When Au$_2$Ti (space group I4/mmm) is calculated with LAK, the V/N is 17.8 Å3/atom. In experiments on Au2Ti (I4/mmm), the volume is 16.74 Å³/atom (diffraction).
We ran MS2 on Bi$_4$GeTe$_7$ (space group P-3m1) and found that its V/N is 32.5 Å3/atom.